C8H7NO3 (Pc): theory against experiment

Volume
- calculated, r2SCAN+rVV10: 8.96 Å³/atom
- expt.: 9.68 Å³/atom (293 K, diffraction)